Crystal; Symmetry; System; Method; Remark; Valence band maximum below the vacuum level [eV]; experimental value
zinc telluride; P42/mnm; (100) surface, 7.4 Å slab; r2SCAN+SOC; -; 5.15; ZnTe (cubic): ionisation energy = 5.76 eV (298 K, photoelectric threshold)
Ba2SrS3; P-3m1; (10-10) surface, 11.4 Å slab; HLE17; -; 4.48; -
SrSbO2Cl; P21/m; (010) surface, 8.3 Å slab; DFT (LDA); -; 5.74; -
InGaSSe; Cm; free-standing 2D crystal, 3-layer; r2SCAN+D3(BJ); doubtful; 5.71; -
germanium selenide; Imm2; (010) surface, 15.8 Å slab; DFT-PBEsol; -; 4.96; GeSe (orthorhombic layered, Pnma): ionisation energy = 5.48 eV (XPS)
La3NPBi; P21/m; (010) surface, 4.3 Å film; DFT-r2SCAN; -; 3.11; -
MgCu2SiSe4; I-42m; (100) surface, 14.2 Å film; GAM; -; 5.63; -
silver antimony sulfide; P2/c; (100) surface, 9.8 Å slab; DFT-HSE06; -; 5.70; -